Q: What does HSE06 give for RbC (P-62m) (at the lattice parameters of CsC)?
A: The calculated E_g (direct) is 4.564 eV.

Task: estimate the CAM-B3LYP result for KLiZnTe2 (P3m1).
Answer: calculated E_gap 4.15 eV

Q: What does PET-MAD-S 1.6 (machine-learned potential) give for K2HgSiSe4 (I-42m) (remark: without LO-TO splitting)?
A: The highest Γ-point phonon frequency is 394 cm-1.

Task: estimate the HSE06 result for BaScGeF (P4/nmm).
Answer: formation energy -1.98 eV per atom

Task: estimate the PBEsol result for AgHfZn4 (P6/mmm) (on the lattice of MgHfZn4).
Answer: resistivity ρ at 300 K 21.5 μΩ·cm

Q: What does HSE06 give for Ir₂ZnGa (P4/mmm)?
A: The N(E) within ~0.2 eV of E_F is 0.183 states/eV per atom, the average v_F is 11.32 10⁵ m/s, the arithmetic mean of the Voigt and Reuss shear moduli is 113.5 GPa, the E_VRH is 293.9 GPa, the second-order elastic constant C11 is 379.2 GPa and the second-order elastic constant C12 is 173.8 GPa.

Task: estimate the r2SCAN+D3(BJ) result for Pt4Se3S5 (P3m1).
Answer: calculated E_gap 0.37 eV

Task: estimate the TASK result for SrCaAuSb (F-43m) (remark: doubtful).
Answer: electron effective mass 0.20 m₀

Q: What does SevenNet-l3i5 (machine-learned potential) give for La₂NiSi₃ (Pmm2)?
A: The average volume per atom is 21.0 Å3/atom.

Q: What does PBEsol give for Rh₃PtGa₂ (P2/m) (under biaxial strain of +2% in the (001) plane)?
A: The lowest zone-center optical phonon frequency (negative if imaginary) is 67.22 cm-1.

Q: What does PBEsol give for cubic boron monophosphide (uniaxial strain ε = -2% along [110])?
A: The calculated E_g (direct) is 3.045 eV.
As measured, BP (F-43m) has a smallest direct gap of 4.25 eV (film, photo- and electroreflectance).

Q: What does HSE06+D3(BJ) give for As₂Sb₂S₃Te₃ (R-3m)?
A: The formation energy is -0.04 eV per atom.